Computed values

According to LDA, ScAuIn (F-43m) has a formation energy of -0.60 eV/atom. According to PET-MAD-S 1.6 (machine-learned potential), CaY2Au3 (P4/mmm) has a formation energy of -0.89 eV/atom. According to MACE-MPA-0 (machine-learned potential), LaScGeO5 (C2/c) has a formation energy of -3.04 eV/atom. Experimentally, MgB2 (P6/mmm) has a formation enthalpy of -51.5 kJ/mol (calorimetry). According to HSE, AlB2-type magnesium diboride (remark: doubtful: it includes the strain energy of another functional's geometry) has a formation energy of -0.13 eV/atom. At the GGA-PBEsol level, Ga2AlN3 (P31m) shows a formation energy of -0.88 eV/atom. According to SG4, SrIn4AgPd2 (Immm) has a formation energy of -0.46 eV/atom. At the rSCAN level, Hf3MoN (Pm-3m) shows a formation energy of -0.78 eV/atom. According to MS1, TiRu2 (Fd-3m) has a formation energy of -0.19 eV/atom. According to LDA, ZrTiZn (P4/nmm) (remark: doubtful: it includes the strain energy of another functional's geometry) has a formation energy of -0.14 eV/atom. According to r2SCAN+rVV10, HgSn2ZnTe4 (C2/m) (remark: doubtful: it includes the strain energy of another functional's geometry) has a formation energy of -0.21 eV/atom. According to r2SCAN+rVV10, Bi2GeSb2Te7 (P-3m1) has a formation energy of -0.17 eV/atom. At the HSE level, Ru2NiPtO8 (Immm) (remark: doubtful) shows a formation energy of -0.86 eV/atom. According to r²SCAN, BePb2S3 (Immm) has a formation energy of -0.51 eV/atom. At the LDA level, CGe3Si6 (Imm2) shows a formation energy of 0.25 eV/atom. According to GGA-PBEsol, Mg3TaNb2N6 (C2/m) has a formation energy of -1.19 eV/atom. At the LDA level, Pd2Cu3 (C2/m) shows a formation energy of -0.09 eV/atom. At the HSE level, HfTiSi (P4/nmm) (remark: doubtful: it includes the strain energy of another functional's geometry) shows a formation energy of -0.78 eV/atom. At the SCAN+rVV10 level, BaPt4Al (F-43m) shows a formation energy of -0.55 eV/atom. According to PET-OMat-S (machine-learned potential), Ti2MoRu (Fm-3m) has a formation energy of -0.38 eV/atom. At the r²SCAN level, MoCu4 (I4/m) shows a formation energy of 0.32 eV/atom. At the HSE level, ZnGa3Al4 (Imm2) (remark: doubtful: it includes the strain energy of another functional's geometry) shows a formation energy of 0.09 eV/atom. At the PET-MAD-S 1.6 (machine-learned potential) level, Li2PbI4 (C2/m) shows a formation energy of -1.24 eV/atom. According to WC, Ti2WAl (P4/mmm) has a formation energy of -0.29 eV/atom. At the GGA-PBEsol level, Au2SnInSb (P3m1) shows a formation energy of -0.10 eV/atom. According to LDA, LaTi2TaO8 (I-4m2) (remark: doubtful: it includes the strain energy of another functional's geometry) has a formation energy of -3.33 eV/atom. At the GGA-PBEsol level, Ti4Se5 (I4/m) shows a formation energy of -1.12 eV/atom. At the r2SCAN+D3(BJ) level, In2AlGaS4 (Cm) shows a formation energy of -0.86 eV/atom. At the optB88-vdW level, AlSnS2 (R-3m) (remark: doubtful: it includes the strain energy of another functional's geometry) shows a formation energy of -1.00 eV/atom. According to PET-OMat-S (machine-learned potential), ZrAu2Al (P63/mmc) has a formation energy of -0.57 eV/atom. According to GGA-PBEsol, Mn3AgN (P-4m2) has a formation energy of -0.15 eV/atom. According to r²SCAN, PbWF6 (Fm-3m) has a formation energy of -2.41 eV/atom. According to GGA-PBEsol, InB4PSb3As (P1) has a formation energy of 0.27 eV/atom.